First-principles data

MgCdCu2O4 [R3m] was studied in PET-OMat-S (machine-learned potential), where its G_Hill equals 24.67 GPa, its Hill-averaged Young's modulus equals 68.94 GPa, its stiffness matrix element C11 equals 159.6 GPa, its stiffness matrix element C12 equals 92.86 GPa, its stiffness matrix element C13 equals 77.25 GPa and its stiffness matrix element C33 equals 191.9 GPa. ZnIn2TiN4 (zinc indium titanium nitride) [#187] was studied in PET-OMat-S (machine-learned potential), where its G_Hill equals 49.23 GPa, its Hill-averaged Young's modulus equals 131.6 GPa, its stiffness matrix element C11 equals 230.9 GPa, its stiffness matrix element C12 equals 160.7 GPa, its stiffness matrix element C13 equals 72.75 GPa and its stiffness matrix element C33 equals 178.6 GPa. Within optB88-vdW, CuAu-ordered silver indium selenide is found to have a G_Hill of 10.27 GPa, a Hill-averaged Young's modulus of 28.68 GPa, a stiffness matrix element C11 of 66.63 GPa, a stiffness matrix element C12 of 29.48 GPa, a stiffness matrix element C13 of 41.43 GPa and a stiffness matrix element C33 of 58.28 GPa. Within MACE-MPA-0 (machine-learned potential), In4PSb3 [#25] is found to have a G_Hill of 18.01 GPa and a Hill-averaged Young's modulus of 47.57 GPa. RuCoMnNi [Pmmm] was studied in MACE-MPA-0 (machine-learned potential), where its G_Hill equals 112.2 GPa, its Hill-averaged Young's modulus equals 281.8 GPa, its Poisson's ratio (Hill) equals 0.256, its longitudinal sound velocity v_l (polycrystalline) equals 6.023 km/s, its shear sound speed (polycrystalline) equals 3.451 km/s and its elastic-constant Debye temperature T_D equals 497.8 K. rokühnite (H4FeO2Cl2) was studied in DFT-PBEsol, where its G_Hill equals 8.82 GPa, its Hill-averaged Young's modulus equals 23.54 GPa, its maximum local spin moment equals 3.276 μ_B, its Poisson's ratio (Hill) equals 0.335, its longitudinal sound velocity v_l (polycrystalline) equals 3.747 km/s and its shear sound speed (polycrystalline) equals 1.868 km/s. rhombohedral cesium germanium iodide was studied in DFT-PBEsol, where its G_Hill equals 10.38 GPa, its Hill-averaged Young's modulus equals 25.90 GPa, its stiffness matrix element C11 equals 33.89 GPa, its stiffness matrix element C12 equals 10.38 GPa and its stiffness matrix element C13 equals 10.73 GPa. Within PET-OMat-S (machine-learned potential), the Ti-Nb-Co-Al compound TiNbCo4Al2 [#166] is found to have a G_Hill of 107.1 GPa, a Hill-averaged Young's modulus of 267.9 GPa, a stiffness matrix element C11 of 322.2 GPa, a stiffness matrix element C12 of 107.3 GPa, a stiffness matrix element C13 of 104.9 GPa and a stiffness matrix element C33 of 330.6 GPa. Within PET-MAD-S 1.6 (machine-learned potential), InGa3Al2Sb6 [Cm] is found to have a G_Hill of 27.57 GPa, a Hill-averaged Young's modulus of 69.51 GPa, a Poisson's ratio (Hill) of 0.261, an empirical-model Hv of 4.163 GPa, a longitudinal sound velocity v_l (polycrystalline) of 4.087 km/s and a shear sound speed (polycrystalline) of 2.325 km/s. Within DFT-PBE, In2PAs [I-42d] (remark: doubtful) is found to have a G_Hill of 26.30 GPa, a Hill-averaged Young's modulus of 67.81 GPa, a stiffness matrix element C11 of 77.12 GPa, a stiffness matrix element C12 of 41.58 GPa, a stiffness matrix element C13 of 42.07 GPa and a stiffness matrix element C33 of 76.68 GPa. Pb3SSeTe [#156] was studied in DFT (LDA), where its G_Hill equals 32.29 GPa, its Hill-averaged Young's modulus equals 81.97 GPa, its stiffness matrix element C11 equals 101.1 GPa, its stiffness matrix element C12 equals 30.70 GPa and its stiffness matrix element C13 equals 46.72 GPa. gold [#63] was studied in PET-OMAD-S (machine-learned potential) (remark: doubtful), where its G_Hill equals 25.98 GPa, its Hill-averaged Young's modulus equals 73.97 GPa, its total energy with respect to the face-centered cubic phase equals 5.08 meV per atom, its Poisson's ratio (Hill) equals 0.423, its longitudinal sound velocity v_l (polycrystalline) equals 3.187 km/s and its shear sound speed (polycrystalline) equals 1.161 km/s. As measured, Au (Fm-3m) has a Young's modulus of 78 GPa (293 K) and a transverse speed of sound of 1.2 km/s (approximate). As measured, Au (fcc, Fm-3m) has a shear modulus of 28.5 GPa and a Poisson's ratio of 0.42. As measured, Au (phase not stated) has a longitudinal speed of sound of 3.24 km/s (plate (bulk) velocity). Sc2Os2O7 [Fd-3m] was studied in SevenNet-0 (machine-learned potential), where its G_Hill equals 71.21 GPa, its Hill-averaged Young's modulus equals 191.6 GPa, its stiffness matrix element C11 equals 311.8 GPa, its stiffness matrix element C12 equals 154.0 GPa, its stiffness matrix element C44 equals 66.49 GPa and its Poisson's ratio (Hill) equals 0.345. Ba2SnPbO6 (barium tin lead oxide) [#123] was studied in DFT-PBEsol, where its G_Hill equals 79.75 GPa, its Hill-averaged Young's modulus equals 198.2 GPa, its stiffness matrix element C11 equals 253.2 GPa, its stiffness matrix element C12 equals 67.51 GPa, its stiffness matrix element C13 equals 65.68 GPa and its stiffness matrix element C33 equals 249.0 GPa. Ca4CSI2 [#12] was studied in DFT-PBE, where its G_Hill equals 23.96 GPa, its Hill-averaged Young's modulus equals 59.02 GPa, its Poisson's ratio (Hill) equals 0.231, its longitudinal sound velocity v_l (polycrystalline) equals 4.416 km/s and its shear sound speed (polycrystalline) equals 2.610 km/s. frankdicksonite (barium fluoride) was studied in DFT (LDA), where its G_Hill equals 26.83 GPa, its Hill-averaged Young's modulus equals 71.74 GPa, its stiffness matrix element C11 equals 108.6 GPa, its stiffness matrix element C12 equals 55.71 GPa and its stiffness matrix element C44 equals 27.08 GPa. Experiment gives it a shear modulus of 25.1 GPa (frankdicksonite, 298 K), a Young's modulus of 65 GPa (cubic, polycrystal, 293 K), a C11 of 91.99 GPa (single crystal, 298 K), a C12 of 41.57 GPa (single crystal, 298 K) and a C44 of 25.35 GPa (single crystal, 300 K).